We ran r2SCAN+SOC on Ti₂Mo in I4/mmm, #139 and found that its mean atomic volume is 16.4 A^3/atom.

We ran WC on ScBiO₄ in Cmmm, #65 and found that its calculated smallest valence-to-conduction band gap at the same k-point is 0.206 eV.

We ran r²SCAN on CaNiBN in P4/nmm and found that its bulk modulus B is 138 GPa.

When CaLaCu2As2 in P-3m1 (on the lattice of CaLaPd2As2) is calculated with r²SCAN, the DOS near EF (about ±0.2 eV) is 0.315 states/eV per atom.

We ran SCAN on Ag₃Al in P6₃/mmc, #194 and found that its DOS near EF (about ±0.2 eV) is 0.287 states/eV per atom.

We ran optB86b-vdW on SrCaBr₂ in R-3m, #166 and found that its DOS near EF (about ±0.2 eV) is 0.608 states/eV per atom and its mean carrier speed at the Fermi energy is 3.316 10⁵ m/s.

We ran HSE06 on NaBiTe2 in R-3m and found that its calculated electronic band gap is 1.57 eV.

When silver metaborate in I-42d, #122 is calculated with rev-vdW-DF2, the bulk modulus B is 200 GPa.

When LaIn2BiTe4 in P2/m (+3.6% biaxial strain in the (001) plane) is calculated with PBEsol, the lowest optical phonon frequency at Γ (imaginary shown as negative) is 18.76 cm^-1.

We ran MACE-MPA-0 (machine-learned potential) on Ag₂SnSe₃ in Imm2, #44 and found that its modulus of rigidity (Hill average) is 9.33 GPa, its Young's modulus E in the Hill approximation is 25.98 GPa, its Voigt-Reuss-Hill Poisson ratio ν_VRH is 0.392, its polycrystalline longitudinal sound velocity is 3.089 km s⁻¹, its transverse wave speed cT in a polycrystalline solid is 1.301 km s⁻¹ and its θD from the mean sound velocity is 143.1 K.

When GaAl₂BAs₄ in Pmm2, #25 is calculated with r²SCAN, the lowest optical phonon frequency at Γ (imaginary shown as negative) is 79.04 cm^-1, the lattice thermal conductivity (κxx + κyy + κzz)/3 at 300 K is 32.41 W/m·K and the isotropic average of the lattice thermal conductivity tensor at 300 K in the absence of isotopic disorder is 32.87 W/m·K.

When LuScHf₂Ge₈ in Cm, #8 is calculated with HSE06, the E_f is -0.56 eV per atom.

When Ga₄Al₂N₃P₃ in C222, #21 is calculated with MACE-MPA-0 (machine-learned potential), the lowest optical phonon frequency at Γ (imaginary shown as negative) is 100.2 cm^-1.

We ran r2SCAN+D3(BJ) on ThSe₂Cl₂ in C2/m, #12 (+1.5% biaxial strain in the (001) plane) and found that its strain energy Es is 2.727 meV/atom and its mean in-plane stress σ∥ (positive = tensile) is 0.971 GPa.

We ran SevenNet-l3i5 (machine-learned potential) on CaCuF₆ in R-3, #148 (+1.6% biaxial strain in the (0001) plane) (remark: without LO-TO splitting) and found that its highest optical phonon frequency at Γ is 478 cm^-1.

We ran r2SCAN+rVV10 on Zr₃NiO in Cmcm, #63 (-0.75% biaxial strain in the (010) plane) and found that its DOS near EF (about ±0.2 eV) is 0.656 states/eV per atom, its strain energy Es is 1.671 meV/atom and its mean in-plane stress σ∥ (positive = tensile) is -2.326 GPa.

When Ti3VC2Si2 in P3m1 (on the lattice of Ti3VC2Ge2) is calculated with PBEsol, the electron-phonon resistivity at 300 K is 32.2 μΩ cm.

When BaSrSnGe in Amm2, #38 is calculated with LDA, the DOS near EF (about ±0.2 eV) is 0.372 states/eV per atom and the mean carrier speed at the Fermi energy is 3.912 10⁵ m/s.

We ran HSE06 on Ba2Ag5LaSe5S in Cm (-0.5% biaxial strain in the (010) plane) and found that its calculated smallest valence-to-conduction band gap at the same k-point is 2.179 eV.

When AgCaScF₆ in P3, #143 is calculated with HSE06 (remark: doubtful), the orientationally averaged effective hole mass (harmonic average) is 8.206 m0.

When anatase titanium(IV) oxide in I4₁/amd, #141 (+1.5% shear strain between [100] and [001]) is calculated with LDA+U, the calculated electronic band gap is 2.41 eV. As measured, unstrained TiO2 (anatase, I41/amd) has a band gap of 3.2 eV.

When CaCdAl₄ in F-43m, #216 is calculated with mBEEF, the mean atomic volume is 20.4 A^3/atom.

When A15 Ti3Ir in Pm-3n is calculated with r2SCAN+D3(BJ)-ATM, the mean atomic volume is 15.4 A^3/atom. In the lab, Ti3Ir (Pm-3n) shows a volume of 15.71 Å³/atom (diffraction).

We ran HSE06 on WMoCo2 in Cmmm and found that its DOS near EF (about ±0.2 eV) is 0.470 states/eV per atom.

When ZrSn2S2Se4 in P3m1 is calculated with SCAN+rVV10, the E_f is -0.82 eV per atom.

When BaSr3Ni4Si4 in I4mm (+1.5% biaxial strain in the (100) plane) is calculated with r²SCAN, the lowest optical phonon frequency at Γ (imaginary shown as negative) is 67.15 cm^-1.

When ZB gallium monoarsenide is calculated with PET-OMAD-S (machine-learned potential) (remark: without LO-TO splitting), the highest optical phonon frequency at Γ is 255 cm^-1. In experiments on GaAs (F-43m), the highest zone-centre phonon is 267.5 cm⁻¹ (zone-centre TO phonon).

We ran PBEsol on Ga3AlBi3N in Pmm2 and found that its mean atomic volume is 23.3 A^3/atom.

We ran PBEsol on CdZn₃Se₄ in R3m, #160 (-1.2% biaxial strain in the (11-20) plane) and found that its mean atomic volume is 23.4 A^3/atom.

When Sr4SnTe5 in R-3m is calculated with PBEsol0, the calculated electronic band gap is 2.55 eV.

When Mo₃Ag in P2/m, #10 is calculated with r2SCAN+SOC, the DOS near EF (about ±0.2 eV) is 0.720 states/eV per atom and the mean carrier speed at the Fermi energy is 4.054 10⁵ m/s.

We ran r2SCAN+rVV10 on W₂V₂Ge₃Si₅ in P4mm, #99 and found that its mean atomic volume is 13.6 A^3/atom.